tetragonal V₅S₄ [I4/m] by r2SCAN (remark: doubtful: it includes the strain energy of another functional's geometry) -> formation energy -1.04 eV per atom
orthorhombic Ru₆Co₆Cu₃Ni [Fmm2] by PBEsol -> formation energy 0.22 eV per atom
tetragonal SrY₄In₅ [P4/mmm] by r2SCAN -> formation energy -0.60 eV per atom
tetragonal HfZr₂SnO₈ [P4̄2m] by WC (remark: doubtful: it includes the strain energy of another functional's geometry) -> formation energy -3.04 eV per atom
Li4SeO5 [C2/c] by SevenNet-l3i5 (machine-learned potential) -> formation energy -1.61 eV per atom
orthorhombic Ga₄SnSb₂S [Fmm2] by HSE06 -> formation energy -0.21 eV per atom
cubic Mn₃Ge [Pm3̄n] by LDA (remark: doubtful) -> formation energy -0.08 eV per atom
KHfBr2Cl [Cmcm] by MACE-MPA-0 (machine-learned potential) -> formation energy -1.43 eV per atom
orthorhombic Y₂InN [Cmcm] by LDA (remark: doubtful: it includes the strain energy of another functional's geometry) -> formation energy -1.42 eV per atom
tetragonal SrIr₂As₂ [I4/mmm] by PBEsol -> formation energy -0.60 eV per atom
ScRhGe [Pnma] by HSE06 (remark: doubtful: it includes the strain energy of another functional's geometry) -> formation energy -1.19 eV per atom
monoclinic LaBi₂Sn₃O₆Br₃ [Cm] by MACE-MPA-0 (machine-learned potential) -> formation energy -1.73 eV per atom
rhombohedral GdNi₃PdIn [R3m] by SevenNet-0 (machine-learned potential) -> formation energy -0.45 eV per atom
V5InBC [Imm2] by AM05 (remark: doubtful: it includes the strain energy of another functional's geometry) -> formation energy -0.25 eV per atom
tetragonal ordered Mg₀.₂Zn₀.₈Zr [P4/mmm] by HSE06 (remark: doubtful: it includes the strain energy of another functional's geometry) -> formation energy -0.21 eV per atom
tetragonal lutetium phosphate (LuPO₄) [P4/nbm] by LDA (remark: doubtful: it includes the strain energy of another functional's geometry) -> formation energy -3.19 eV per atom; vs observed: LuPO4 (I41/amd): formation enthalpy -1956 kJ/mol (powder, 298.15 K, oxide-melt solution calorimetry)
monoclinic ordered Zn₀.₂Cd₀.₄Hg₀.₄Se₀.₄Te₀.₆ [Cm] by OFR2 (remark: doubtful: it includes the strain energy of another functional's geometry) -> formation energy -0.39 eV per atom
Y5Ag [P4/mmm] by MACE-MPA-0 (machine-learned potential) -> formation energy -0.09 eV per atom
cubic Zn₄Se₅O₃ [P4̄3m] by PBEsol -> formation energy 0.10 eV per atom
rhombohedral barium metasilicate (BaSiO₃) [R3̄m] by HSE06 -> formation energy -2.88 eV per atom; vs observed: BaSiO3 (P212121): formation enthalpy -1597 kJ/mol (298 K)
Ga4S3Te3 [Cm] by r²SCAN+D3(BJ)+SOC (remark: doubtful: it includes the strain energy of another functional's geometry) -> formation energy -0.45 eV per atom
orthorhombic UTcC₂ [Pnma] by rVV10+SOC (remark: doubtful: it includes the strain energy of another functional's geometry) -> formation energy -0.29 eV per atom
monoclinic MnS₆F₂ [C2/m] by rVV10 (remark: not the ground state) -> formation energy -0.73 eV per atom
SrAg2SiTe3Se [P1] by HSE06 -> formation energy -0.66 eV per atom
trigonal ordered Zr₀.₅Ti₀.₅As [P3̄m1] by HSE06 (remark: doubtful: it includes the strain energy of another functional's geometry) -> formation energy -1.19 eV per atom
CsTaAs2O8 [C2/m] by PBEsol -> formation energy -1.90 eV per atom
hexagonal SrHOBr [P6₃mc] by SevenNet-0 (machine-learned potential) -> formation energy -2.10 eV per atom
orthorhombic Sc₃Ag₂RhGe₃ [Amm2] by PBEsol -> formation energy -0.75 eV per atom
Pt5Zn [P4/mmm] by vdW-DF3-opt2 (remark: doubtful: it includes the strain energy of another functional's geometry) -> formation energy -0.18 eV per atom
rhombohedral MgPb₃S₂Se₂ [R3̄m] by PET-OMat-S (machine-learned potential) -> formation energy -0.71 eV per atom
monoclinic ordered BiSb₃Te₄.₅S₁.₅ [Pm] by PBEsol -> formation energy -0.14 eV per atom
monoclinic CuIrPt₂Ni₄Al₈ [C2/m] by r2SCAN -> formation energy -0.75 eV per atom